Calculated properties

Ti2VN3 (Pnma, No. 62); r2SCAN meta-GGA; heat of formation -1.74 eV/atom
CoInGaO4 (P2/m, No. 10); HSE06 hybrid DFT; theoretical direct band gap 2.12 eV; calculated density 6.25 g/cm³; E_compound − E_competing phases 0 meV per atom
CuBe3AlO5(10-10) slab (P6_3mc, No. 186); r²SCAN+U (remark: may be polar); surface energy per unit area 2.05 J m-2
Zn15SiSe6S10 (R3m, No. 160); r²SCAN+rVV10; heat of formation -0.81 eV/atom
Cs2LiCeF6 (Fm-3m, No. 225); r²SCAN+U; calculated density 4.90 g/cm³; E_compound − E_competing phases 50 meV per atom
RbAgZrTe2S (P2_1/m, No. 11); r2SCAN meta-GGA; mean atomic volume 29.7 Å³ per atom
Pt3Ag (Cmmm, No. 65); r2SCAN meta-GGA; mean atomic volume 15.6 Å³ per atom [measured: Pt3Ag (Pm-3m): volume 14.83 Å³/atom (diffraction)]
BaHfZrOs3PdAl2 (Pmmn, No. 59); DFT (PBEsol); net spin moment 0.00 Bohr magnetons per atom
LaTa2Ru3 (P4/mmm); DFT (PBEsol); surface energy of the most stable facet and termination 0.93 J m-2; work function Φ for the most stable facet and termination 2.15 eV
LiSbTe2 (P-3m1, No. 164), point defect V_{Sb}^0, Sb-rich; r²SCAN+rVV10; ΔEf 1.17 eV
Co2(SeO3)(TeO3) (R-3, No. 148); r²SCAN+U+rVV10; maximum on-site magnetic moment 2.60 μB; μ_0M_s 0.00 T; ferromagnetic stabilization energy relative to the lowest competing magnetic order -5.5 meV per magnetic atom
NiHfO4 (P2/c, No. 13); r2SCAN meta-GGA; heat of formation -2.20 eV/atom